Simulation summary

ZnCd2Se3 [I-4m2], -1% isotropic strain within the (001) plane | PBE+D3 | theoretical minimum direct band gap: 0.590 eV [measured: unstrained ZnCd2Se3 (alloy, P63mc): band gap 1.99 eV (295 K, photoluminescence)]